Q: What does PBEsol+U give for Zn3CaO4 in #160?
A: The calculated smallest direct gap is 1.722 eV.

Task: estimate the PBEsol result for YAg5Ba2Se5S in #8.
Answer: calculated smallest direct gap 1.119 eV

Q: What does PBE0 give for ordered Ba0.8Ca0.2Te in #139 (+1.6% isotropic strain within the (110) plane)?
A: The calculated smallest direct gap is 2.972 eV, the energy relative to the unstrained cell is 5.047 meV/atom and the mean in-plane stress, positive in tension is 1.161 GPa.

Task: estimate the r2SCAN result for BeZn2Te3 in Imm2.
Answer: calculated smallest direct gap 2.415 eV

Q: What does GLLB-SC give for Zn3HgCd2S6 in #156?
A: The calculated smallest direct gap is 1.907 eV.

Task: estimate the rev-vdW-DF2 result for Zn2HgMg2S5 in #119 (1.5 GPa).
Answer: calculated smallest direct gap 1.389 eV

Q: What does GLLB-SC give for LiO (dilithium peroxide) in #187 (under +3% shear between [0001] and [11-20])?
A: The calculated smallest direct gap is 4.518 eV.
When unstrained LiO (P63/mmc) is measured, the optical gap is 3.0 eV (powder, 295 K, UV/Vis diffuse reflectance).

Q: What does r2SCAN give for MgSiPAs in I212121?
A: The calculated smallest direct gap is 1.558 eV.

Task: estimate the LDA result for MgSO4 in I-4.
Answer: calculated smallest direct gap 5.627 eV

Task: estimate the HSE06 result for AuNa4IBrCl in #10 (uniaxially strained by -1.6% along [001]).
Answer: calculated smallest direct gap 2.903 eV

Task: estimate the N12-SX result for Be4Te3O in #215.
Answer: calculated smallest direct gap 0.502 eV and hole mass (harmonic mean over directions) 0.331 m_e

Task: estimate the PBEsol result for rutile tin(IV) oxide in #136 (4.5 GPa).
Answer: calculated smallest direct gap 1.152 eV
As measured, SnO2 (rutile, P42/mnm) at ambient pressure has a band gap of 3.6 eV (direct, low temperature).

Task: estimate the mBJ result for ordered Sc0.5In0.5N in #141 (7.5 GPa).
Answer: calculated smallest direct gap 2.943 eV

Task: estimate the DD-r2SCANH result for ZnO in I4cm (-3% biaxial strain in the (110) plane).
Answer: calculated smallest direct gap 3.367 eV
In the lab, unstrained ZnO (wurtzite, P63mc) shows a band gap of 3.2 eV.

Task: estimate the HSE06 result for GaAl3N4 in P3m1.
Answer: calculated smallest direct gap 4.731 eV
In experiments on Al0.75Ga0.25N (alloy, wurtzite, P63mc), the band gap is 5.25 eV (film, 300 K, deep-UV photoluminescence).

Task: estimate the HISS+SOC result for TiPtS2Se2 in C2/m (on the lattice of SnPtS2Se2).
Answer: calculated smallest direct gap 1.333 eV